First-principles data

half-Heusler YNiBi in F-43m, at 8 GPa
functional: GW (G₀W₀@PBE)
computed E$_{gap}$: 0.77 eV

MgAg2GeS4 in I-42m
functional: vdW-DF3-opt1
computed E$_{gap}$: 0.72 eV

AgLaZn$_{2}$ in Fm$\bar{3}$m, #225
functional: HSEsol+SOC
computed E$_{gap}$: 0.00 eV

AgBr$_{2}$Cs in R$\bar{3}$m, #166
functional: DD-RSH-CAM
computed E$_{gap}$: 5.09 eV

MgSnN2 in I-42d, -1% uniaxial strain along [100]
functional: HLE16
computed E$_{gap}$: 1.81 eV
lab value: unstrained MgSnN2 (alloy, Fm-3m): band gap 2.3 eV

MgCu4Sn in F-43m, +1% biaxial strain in the (001) plane
functional: HSE06
computed E$_{gap}$: 0.00 eV

Si$_{7}$Sn in P$\bar{4}$m2, #115, +0.5% biaxial strain in the (001) plane
functional: LDA
computed E$_{gap}$: 0.24 eV

MgO$_{3}$V in Cmcm, #63, +1.6% biaxial strain in the (100) plane
functional: revTPSS
computed E$_{gap}$: 1.52 eV

PbGeSTe in Cm
functional: r²SCAN
computed E$_{gap}$: 0.84 eV

CdS in P4$_{2}$/mnm, #136, -1.2% uniaxial strain along [110]
functional: HSE06
computed E$_{gap}$: 2.01 eV
lab value: unstrained CdS (hexagonal, P63mc): band gap 2.42 eV

Ba$_{3}$NiO$_{4}$ in I4/mmm, #139, on the lattice of Ba3PtO4
functional: GAM
computed E$_{gap}$: 0.89 eV

wolframite-type InVO4 in P2/c
functional: HSE06
computed E$_{gap}$: 3.04 eV

Cd$_{3}$MgS$_{4}$ in P3m1, #156
functional: LDA (VWN)
computed E$_{gap}$: 1.23 eV

lime (CaO), +3% uniaxial strain along [110], other dimensions held
functional: DD-RSH-CAM
computed E$_{gap}$: 6.88 eV
lab value: unstrained CaO (Fm-3m): band gap 7.0 eV

alpha-H$_{2}$Mg
functional: HSE06
computed E$_{gap}$: 4.93 eV

akimotoite (MgO$_{3}$Si)
functional: HSE06
computed E$_{gap}$: 8.19 eV
lab value: MgO3Si (enstatite, Pbca): band gap 8.8 eV (300 K, normal-incidence specular reflectance)

BaP$_{3}$ in C2/m, #12, +1% biaxial strain in the (100) plane
functional: r²SCAN50
computed E$_{gap}$: 3.25 eV

As$_{3}$B$_{2}$Ga in P3m1, #156
functional: TASK
computed E$_{gap}$: 0.77 eV

H$_{6}$Rb$_{3}$Rh in Fm$\bar{3}$m, #225
functional: HISS+SOC
computed E$_{gap}$: 5.16 eV

AgCdMg$_{2}$Sn$_{4}$Sr$_{2}$ in C222, #21
functional: HSE06
computed E$_{gap}$: 0.00 eV

Ge$_{2}$SSe$_{3}$ in Pmn2$_{1}$, #31
functional: HLE17
computed E$_{gap}$: 0.19 eV

TaZr2W3C3 in P3m1
functional: rSCAN
computed E$_{gap}$: 0.00 eV

O$_{3}$PdSr in C2/m, #12, +2% biaxial strain in the (010) plane, other dimensions held
functional: SOGGA11
computed E$_{gap}$: 1.42 eV

PtTe$_{5}$ in Cmmm, #65, at 4.5 GPa
functional: HSE06
computed E$_{gap}$: 0.00 eV